Simulation summary

Q: What does r2SCAN+rVV10 give for Na2GeO3 (Cmc21)?
A: The volume is 13.6 Å³ per atom.
In the lab, it shows a volume of 13.83 Å³/atom (diffraction).

Task: estimate the r2SCAN+D4 result for HgCl₂ (No. 166).
Answer: volume 25.9 Å³ per atom
Experiment gives HgCl2 (Pnma) a volume of 27.37 Å³/atom (diffraction).